At the DFT-PBEsol level, fluorite-type PtAl2 (Fm-3m) shows a volume of 17 Å³ per atom. Experiment gives it a volume of 17.20 Å³/atom (diffraction).

At the PET-OMAD-S (machine-learned potential) level, LaPb3 (No. 221) shows a longitudinal speed of sound in a polycrystal of 2.291 km/s, a transverse speed of sound in a polycrystal of 0.902 km/s and an elastic Debye temperature of 98.51 K.

At the HSE06@PBE level, alpha-beryllium sulphate shows a calculated band gap of 9.0 eV.

According to rSCAN, fluorite-type scandium(II) hydride (No. 225) has a density of states within about 0.2 eV of the Fermi level of 0.220 states/eV per atom and a mean Fermi velocity of 5.963 10⁵ m/s.